Computed values

Compound; Space group; System; Functional; Result; experiment
orthorhombic CrRu2MgZn; Pmmn; biaxial ε∥ = +2.25%, (100) plane; HSEsol; theoretical band gap 0.00 eV; -
rhombohedral Ti2Co3Ir; R-3m; -; MS-B86bl; formation energy -0.39 eV/atom; -
monoclinic CaPdGa; P21/c; -; MACE-MPA-0 (machine-learned potential); "shear modulus (Hill average) 21.78 GPa; Young's modulus (Hill average) 56.54 GPa; Poisson's ratio (Hill average) 0.298; longitudinal speed of sound in a polycrystal 3.683 km/s; transverse speed of sound in a polycrystal 1.976 km/s; elastic Debye temperature 236.4 K"; -
tetragonal Au15AgSn4; P4/mmm; -; PET-OMat-S (machine-learned potential); volume 19.3 Å³/atom; -
monoclinic K2PbCl4; C2/m; -; WC; formation energy -1.78 eV/atom; -
monoclinic Ba2BiTaO6; -; +1.5% [001] uniaxial strain; hybrid DFT (HSE06); volume 15.8 Å³/atom; -
β-cristobalite-type GeO2; I-42d; -; DFT (PBEsol); bulk modulus 27 GPa; GeO2 (rutile type, P42/mnm): bulk modulus = 265 GPa (K' fixed at 4, high-pressure X-ray diffraction)
3R-CuInO2; -; shear strain of +4.5% between the [1-100] and [11-20] directions; hybrid DFT (HSE06); "theoretical smallest direct gap 2.620 eV; energy relative to the unstrained cell 4.925 meV/atom; shear stress 2.553 GPa"; -
WC-type ZrTe; -; -; r2SCAN+D3(BJ)-ATM; volume 23.9 Å³/atom; volume = 23.63 Å³/atom (diffraction)
Cs4TaSb3N8; P-4; -; MACE-MPA-0 (machine-learned potential); lowest optical phonon at the zone centre (negative if imaginary) -25.64 cm⁻¹; -
monoclinic PtPdSi2; P21/m; biaxial ε∥ = -3%, (100) plane; DFT (r2SCAN); "longest distance from Pd to its first shell of neighbours 2.962 Å; strain normal to the (100) plane 3.356 %"; -
hexagonal NbCu2Al; P63/mmc; -; PET-OMat-S (machine-learned potential); "elastic constant C44 63.73 GPa; Poisson's ratio (Hill average) 0.321; longitudinal speed of sound in a polycrystal 5.676 km/s; transverse speed of sound in a polycrystal 2.917 km/s; elastic Debye temperature 398.9 K"; -